First-principles data

| Crystal | Space group | Case | Method | Remark | Result | expt. |
|---|---|---|---|---|---|---|
| Mg14YSn | Amm2, orthorhombic | - | DFT-r2SCAN | - | a-axis lattice constant 10.38 Å; b-axis length 6.320 Å; c lattice constant 11.34 Å | - |
| Hf4NbN4 | I4/m, tetragonal | neutral hafnium-on-niobium antisite defect, 36-atom supercell, referenced to the pure elements | vdW-DF3-opt1 | doubtful: it includes the strain energy of another functional's geometry | E_form -0.55 eV | - |
| Hg2SiTe4 | I-42m, tetragonal | - | r²SCAN+rVV10+SOC | - | electron effective mass 0.11 m₀ | - |
| TaW6 | I4/mmm | - | DFT-r2SCAN | - | atomic volume 16.2 Å³ per atom | - |
| V3W5 | P4/mmm, tetragonal | neutral vanadium-on-tungsten antisite defect (next to 5 V and 9 W), 32-site supercell | DFT-r2SCAN | - | N(E) within ~0.4 eV of EF 0.668 states/eV per atom | - |
| SnGe3Se8 | C2 | I substituting for Se (site 4 of 4), 1 in 24 | PET-OMat-S (machine-learned potential) | - | ΔE_sub 0.43 eV | - |
| Ta2W2MoN5 | P-6m2, hexagonal | zirconium atom occupying a tantalum lattice site, 1-in-8 replacement | MS-PBEl | doubtful: the cells may differ in a second way, such as a distortion that only some of them made, so their differences needn't come from the stated change | N(E) within ~0.4 eV of EF 0.286 states/eV per atom | - |
| Zr2Ti3CrN6 | Amm2, orthorhombic | neutral nitrogen vacancy (site 5 of 6), 24-site supercell | DFT-PBEsol | - | average outward movement of the atoms coordinating the defect site 0.104 Å; greatest distance moved by any host atom 0.118 Å | - |
| VCr3Rh20 | Fmm2, orthorhombic | - | r²SCAN+rVV10 | - | atomic volume 13.3 Å³ per atom | - |
| SrZnF4(001) surface | I41/a, tetragonal | film 11.6 angstroms in thickness | DFT-HSE06 | - | calculated band gap 7.22 eV | - |
| ZrPt4Au4 | I4/mmm | - | r²SCAN-L | - | N(E) within ~0.4 eV of EF 0.322 states/eV per atom | - |
| Y2CuAl3 | P63/mmc, hexagonal | - | DFT-PBEsol | - | heat of formation -0.48 eV per atom | - |
| Ga3NP2(100) surface | I-4m2, tetragonal | film 5.5 angstroms in thickness | PBEsol+D3(BJ) | - | surface energy σ 1.30 J/m2 | - |
| YScN2(110) surface | I41/amd, tetragonal | film 13.3 angstroms in thickness | r²SCAN+D3(BJ)-ATM | - | surface energy σ 2.54 J/m2 | - |
| SrCaIr2Si2 | P4mm, tetragonal | neutral strontium vacancy, 24-atom supercell, referenced to the pure elements | DFT-r2SCAN | - | E_form 2.41 eV | - |
| In3GaTeS3 | Pm, monoclinic | neutral indium vacancy (next to 1 Ga, 1 S and 4 Te), 32-site supercell | DFT-r2SCAN | - | average outward movement of the atoms coordinating the defect site 0.084 Å; greatest distance moved by any host atom 0.804 Å | - |
| CaMg5Se6 | P31m | - | MS1 | - | heat of formation -1.45 eV per atom | - |
| BaIr2PdGa4(11-20) surface | R-3m, rhombohedral | film 8.5 angstroms in thickness | DFT-PBEsol | - | calculated band gap 0.00 eV | - |
| Pd8AuZn2 | C2/m | (001) surface, 11.8 Å film | DFT-PBEsol | - | workfunction 4.75 eV | - |
| SrPtAgGa2(100) surface | P4/nmm, tetragonal | film 6.6 angstroms in thickness | DFT-HSE06 | doubtful | N(E) within ~0.2 eV of EF 0.374 states/eV per atom | - |
| Ti2IrNiCu2Al2 | P-4m2, tetragonal | cadmium atom occupying a copper lattice site (site 1 of 2), 1-in-8 replacement | DFT-r2SCAN | - | a-axis lattice constant 4.251 Å; c lattice constant 6.067 Å; average bond length at the dopant site (8 nearest neighbors) 2.672 Å; ΔV/V (per-atom volumes) 2.076 % | - |
| InSbSe3 | P3m1 | sheet, 2 layers | N12-SX | - | calculated direct band gap 1.255 eV | bulk InSbSe3 (Pnma): band gap 0.92 eV (optical measurement) |
| Pt5SSe9 | P3m1 | neutral Se interstitial, 45-atom cell | r²SCAN+D3(BJ) | doubtful: the cell, or its vacuum, may be too small for this result | greatest distance moved by any host atom 0.795 Å | - |
| Mn2Co3Al | Cmmm | (010) surface, 11.9 Å film | DFT-r2SCAN | - | magnetic moment 1.63 μB/atom | - |
| CrRh3(111) surface | Pm-3m, cubic | film 8.6 angstroms in thickness | r²SCAN+rVV10 | - | surface energy σ 2.55 J/m2 | - |
| Ba2MgF6(10-10) surface | P-3m1, trigonal | film 5.0 angstroms in thickness | GW (G0W0@PBEsol) | doubtful | calculated band gap 8.08 eV | - |
| Ti3Ga(111) surface | Pm-3m, cubic | film 13.7 angstroms in thickness | DFT-HSE06 | - | calculated band gap 0.00 eV | - |
| rhombohedral sodium azide(10-10) surface | - | film 8.4 angstroms in thickness | PET-OMat-S (machine-learned potential) | - | surface energy σ 0.40 J/m2 | - |
| Ni2PtF8(001) surface | C2/m, monoclinic | film 12.5 angstroms in thickness | DFT-HSE06 | not the ground state | maximum spin magnetic moment on a single atom 1.802 μB | - |
| Ruddlesden-Popper Sr2TiO4 | I4/mmm | Sc substituting for Sr, 1 in 10 | DSH | - | calculated ε(lowest unoccupied) − ε(highest occupied) 0.000 eV | - |
| FePt3 | P63/mmc | (10-11) surface, 9.7 Å film | TASK | - | N(E) within ~0.2 eV of EF 0.725 states/eV per atom; degree of spin polarisation around EF -19.86 %; maximum spin magnetic moment on a single atom 3.670 μB | - |
| TiTaSn4 | I4/mcm | V substituting for Ta, 1 in 4 | mBEEF | - | N(E) within ~0.4 eV of EF 0.605 states/eV per atom | - |